Computed values

## CoNi2InSb (P3m1, #156)
DFT (LDA) results
enthalpy of formation: -0.1 eV/atom

## Li2BaBiP (I4mm, #107)
hybrid DFT (HSE06) results
remark: doubtful
calculated VBM–CBM gap: 0.2 eV

## BaCaMo4O8 (Amm2, #38)
DFT (r2SCAN) results
lowest optical phonon frequency at Γ (imaginary shown as negative): 85.02 cm-1

## aluminum arsenate (AlAsO4) (P3121, #152)
vdW-DF2 results
volume per atom: 14 Å³ per atom
lab value: volume 13.61 Å³/atom (173 K, diffraction)

## MgHgZnSe3 (P3m1, #156)
DFT (r2SCAN) results
volume per atom: 26 Å³ per atom

## orthorhombic silicon disulfide, +1.8% shear strain between [100] and [010]
rev-vdW-DF2 results
strain energy E_s: 0.294 meV atom⁻¹
shearing stress (τ): 0.217 GPa

## CuGePSe (R3m, #160), on the lattice of CuGePS
DFT (PBEsol) results
lowest optical phonon frequency at Γ (imaginary shown as negative): 44.84 cm-1

## Ag3TiF7 (Cm, #8)
DFT (r2SCAN) results
ρ_calc: 5.632 g/cm³
mean nearest-neighbor separation: 2.051 Å
a-axis lattice constant: 7.610 Å
unit cell dimension b: 7.376 Å
c-axis length: 6.114 Å
conventional unit-cell parameter β: 119.9 deg

## CaTiO3 (R-3)
revTPSS results
remark: doubtful: it includes the strain energy of another functional's geometry
enthalpy of formation: -3.1 eV/atom
lab value: CaTiO3 (Pnma): formation enthalpy -397.4 kcal/mol

## CaPtAl3 (I4mm)
DFT (PBEsol) results
enthalpy of formation: -0.7 eV/atom

## Sb4Se3 (R-3m), +2% uniaxial strain along [1-100], other dimensions held
DFT (LDA) results
strain energy E_s: 3.066 meV atom⁻¹
uniaxial normal stress (compression negative): 1.864 GPa

## FeNi5 (P-62m, #189)
MEAM (force field) results
bulk modulus: 181 GPa